Computed values

When Cu2Se4SnSr (space group #40) is calculated with PBE, the theoretical direct band gap is 0.364 eV.
In experiments on GaSb (P63mc), the band gap is 0.84 eV (nanostructure, monochromated valence EELS onset). We ran HSE06 on 2H-GaSb and found that its theoretical direct band gap is 0.242 eV.
When Pb2HfTiO6 (space group I4mm) is calculated with HSEsol, the theoretical direct band gap is 3.692 eV.
As measured, unstrained Ga2O3 (β, C2/m) has a smallest direct gap of 4.9 eV (ARPES). We ran HSE06@PBE on β-Ga2O3 (space group C2/m) (+3% biaxial strain in the (100) plane) and found that its theoretical direct band gap is 3.843 eV.
When O3Sn2Zn (space group #12) (biaxially strained by +1% in the (001) plane) is calculated with rSCAN, the theoretical direct band gap is 1.981 eV.
In the lab, SiC (F-43m) shows a smallest direct gap of 6.0 eV (cubic, 300 K). We ran PBE0@PBE on 3C-SiC (space group F-43m) and found that its theoretical direct band gap is 6.442 eV.
When O6Sn2TiZr (space group #25) (+3% [010] uniaxial strain, lateral dimensions fixed) is calculated with PBEsol, the theoretical direct band gap is 1.542 eV.
Experimentally, unstrained WS2 (3R, R3m) has a smallest direct gap of 2.06 eV (77 K, A exciton transition energy, exciton binding not added). When 3R-WS2 (space group R3m) (+1% biaxial strain in the (10-10) plane) is calculated with SCAN, the theoretical direct band gap is 1.906 eV.
When CuAu-I Ga0.5Al0.5As is calculated with HSE06@PBE, the theoretical direct band gap is 1.571 eV.
We ran r2SCAN on AsCl4Cs (space group #65) and found that its theoretical direct band gap is 2.425 eV.
We ran PBE on O3PbZr (space group #99) (at the lattice parameters of PbTiO3) and found that its theoretical direct band gap is 2.634 eV.
We ran HSE06@PBE on OSSeSn4Te (space group #6) and found that its theoretical direct band gap is 1.111 eV.
When GaSc2BN4 (space group P3m1) (on the lattice of GaAl2BN4) is calculated with PBEsol, the theoretical direct band gap is 2.304 eV.
As measured, unstrained S2Sn (P-3m1) has a smallest direct gap of 2.88 eV (optical measurement). We ran HSE06@PBE on 2H-S2Sn (biaxially strained by +1% in the (0001) plane) and found that its theoretical direct band gap is 2.304 eV.
We ran WC on CuAu-ordered Ga0.5Al0.5N (+3% [001] uniaxial strain) and found that its theoretical direct band gap is 2.452 eV.
In experiments on unstrained Ge2In2O7 (C2/m), the band gap is 4.43 eV. We ran HSEsol on thortveitite-type Ge2In2O7 (space group #12) (-2.4% [001] uniaxial strain) and found that its theoretical direct band gap is 3.719 eV.